Al2Zn2MgO6 in #160
functional: PBEsol+U
harmonic average of the effective mass of holes over crystal directions: 3.338 mₑ

CaCu2SiSe4 in #121
functional: LC-ωPBE
V/N: 23 Å^3/atom

Zn4SSe2Te in #121, uniaxial strain ε = -3% along [001]
functional: Stillinger-Weber (force field)
strain energy: 4.632 meV per atom
uniaxial normal stress (compression negative): -2.060 GPa

LiRbSe in #187
functional: revPBE0
theoretical Eg^dir: 3.947 eV

RuLiF6 in #149, biaxially strained by +1% in the (11-20) plane
functional: CHGNet 0.3.0 (machine-learned potential)
remark: without LO-TO splitting
highest phonon wavenumber at q = 0 (without LO–TO splitting): 592 cm⁻¹

HgZn4Te5 in #160
functional: BEEF-vdW
theoretical Eg^dir: 0.215 eV

LaMgAsO in P4/nmm
functional: SevenNet-0 (machine-learned potential)
G_VRH: 36.34 GPa
VRH Young's modulus: 92.46 GPa
single-crystal elastic constant C11: 139.9 GPa
single-crystal elastic constant C12: 51.08 GPa
single-crystal elastic constant C13: 43.43 GPa
single-crystal elastic constant C33: 79.50 GPa

InCdTlCl6 in #149, at the lattice parameters of TlHgInCl6
functional: r2SCAN meta-GGA
remark: without LO-TO splitting
highest phonon wavenumber at q = 0 (without LO–TO splitting): 265 cm⁻¹

AlCo3Ge2 in P6/mmm
functional: PBEsol+SOC
density of states within about 0.2 eV of the Fermi energy: 0.769 states/eV per atom
largest on-site spin moment: 0.069 μB
largest single-atom μ_orb (magnitude): 0.007 μB

WZr5 in #12
functional: MACE-MPA-0 (machine-learned potential)
lowest optical phonon frequency at Γ (imaginary shown as negative): 54.52 cm⁻¹

VTa2B2 in P4/mbm
functional: HISS+SOC
density of states within about 0.2 eV of the Fermi energy: 0.224 states/eV per atom

rock salt InN, biaxially strained by -0.8% in the (110) plane
functional: HSE06 hybrid DFT
V/N: 12 Å^3/atom
experiment: unstrained InN (P63mc): volume = 15.39 Å³/atom (diffraction)

RbSnInBr4Cl2 in C2, -2.4% biaxial strain in the (001) plane, other dimensions held
functional: r2SCAN meta-GGA
remark: without LO-TO splitting
highest phonon wavenumber at q = 0 (without LO–TO splitting): 245 cm⁻¹

SnGe2SiO8 in #71
functional: DFT (PBEsol)
S-wave velocity of the polycrystalline material: 4.427 km s⁻¹
θD^el: 687.3 K

Zn3Au in #221
functional: HISS
compression modulus: 107 GPa

GaMgY in #186, 4 GPa
functional: MS1
V/N: 21 Å^3/atom
experiment: GaMgY (P-62m) at ambient pressure: volume = 22.47 Å³/atom (293 K, diffraction)

HfAu5Al in P4/mmm
functional: SevenNet-0 (machine-learned potential)
remark: doubtful: it relaxed to a cell whose proportions differ from the given one's by over 8%
formation energy per atom: -0.4 eV per atom

η-Sn4Au in #68
functional: MACE-MPA-0 (machine-learned potential)
lowest optical phonon frequency at Γ (imaginary shown as negative): 15.52 cm⁻¹

TiHfS2Se2 in #164
functional: HSE06+D3(BJ)
V/N: 21 Å^3/atom

AuNa3Se2 in #167
functional: DFT (PBEsol)
lowest optical phonon frequency at Γ (imaginary shown as negative): 49.44 cm⁻¹
average ε∞: 4.954
isotropically averaged refractive index n(λ → ∞): 2.226
optical anisotropy Δn (ne − no): 0.553

WZn2MgAs4 in #121
functional: vdW-DF2
V/N: 27 Å^3/atom

Cs2NaAlBr5F in I4mm
functional: DFT (PBEsol)
harmonic average of the effective mass of holes over crystal directions: 0.931 mₑ
G_VRH: 10.17 GPa
VRH Young's modulus: 26.11 GPa
highest Γ-point phonon frequency of the simulation cell: 603.9 cm⁻¹
Poisson's ratio (Hill): 0.284
vL (polycrystal): 2.832 km s⁻¹

In2P2S2TeSe5 in #1
functional: PET-OMAD-S+D3(BJ) (machine-learned potential)
S-wave velocity of the polycrystalline material: 1.679 km s⁻¹
θD^el: 190.7 K

Ti3Ge in #221
functional: optPBE-vdW
compression modulus: 122 GPa